HSE06 gives BaLuF5 (I4/mcm) a calculated direct band gap of 8.67 eV.
Experiment gives RbGeBr3 (Pna21) a volume of 34.80 Å³/atom (diffraction). r2SCAN+rVV10 predicts that rubidium germanium bromide (I4/mcm) has a volume per atom of 32.1 A^3/atom.
PBE gives MgHPO3·H2O (Pmn21) a calculated density of 1.88 g/cm³, an energy above the convex hull of competing phases of 11 meV/atom and a cohesive energy per atom of 4.41 eV per atom.
r2SCAN predicts that ZrRh (Pm-3m) has a magnetization M of 0.00 μB/atom.
r2SCAN+rVV10 gives Fr4Sb2S5 (C2) a heat of formation of -1.01 eV per atom.
HSE06 predicts that IrSeI (C2/m) has a calculated electronic band gap of 1.57 eV.
HSE06 gives K2MnS2 (Ibam) a heat of formation of -1.30 eV per atom.
r2SCAN+U predicts that CoPa2O6 (I4/mmm) has a volume per atom of 12.3 A^3/atom.
HSE06 gives K2LaNbO4(O2) (P-421m) a calculated electronic band gap of 5.05 eV.
r2SCAN+U gives Ac2NiCoO6 (Fm-3m) a heat of formation of -2.52 eV per atom.
r2SCAN predicts that mercury titanate (R3c) has a magnetization M of 0.00 μB/atom.
r2SCAN+rVV10 gives KAgZnTe2 (I-4m2) a calculated electronic band gap of 1.14 eV.
r2SCAN predicts that Mn2NbN3 (Cmc21) has a maximum local magnetic moment of 3.68 μB, a J_s of 0.00 T and an energy of the lowest non-ferromagnetic order relative to the ferromagnetic state of -250 meV per magnetic atom.
HSE06 gives TlInO2F2 (Fdd2) a calculated electronic band gap of 1.86 eV.
GW (G0W0@HSE06) predicts that NaZnP (P4/nmm) (start: HSE06) has a calculated electronic band gap of 2.19 eV.
PBEsol+U+V gives monoclinic sodium nickel oxide (element: Ni) an average Hubbard interaction ⟨U⟩ by the linear-response (LR) method of 9.01 eV, a mean extended Hubbard parameter V for metal–ligand pairs (linear response) of 1.04 eV and a d character of the VBM (PBEsol+U+V) of 14 %.
r2SCAN+rVV10 predicts that CaSiO2(OH)2 (Fdd2) has a volume per atom of 9.7 A^3/atom.
PBE0 gives magnesium orthostannate (P4122) an E_g^PBE0 of 5.47 eV.
r2SCAN gives Ti5Mo2C3N4 (R-3m) a bulk modulus of 311 GPa.
r2SCAN gives Ba2MnAs2 (Ibam) a calculated density of 5.13 g/cm³, an energy above the convex hull of competing phases of -21 meV/atom and a cohesive energy per atom of 3.80 eV per atom.
In experiments on BaMnSb2 (I4/mmm), the ordered moment is 3.95 μB (for Mn, at 4 K, by neutron diffraction, on a single crystal). r2SCAN gives BaMnSb2 (P4/nmm) a maximum local magnetic moment of 4.19 μB, a J_s of 0.00 T, an unsigned degree of spin polarisation at E_F of 0.0 % and an energy of the lowest non-ferromagnetic order relative to the ferromagnetic state of -325 meV per magnetic atom.
r2SCAN predicts that Li4Cu3PS3 (P3m1) (no spin) has a volume per atom of 16.0 A^3/atom.
r2SCAN predicts that LaScSi (I4/mmm) has a shear modulus of elasticity of 43 GPa and a tensile modulus of 106 GPa.
PBE gives CsTlI4 (I-4) a magnetization M of 0.00 μB/atom.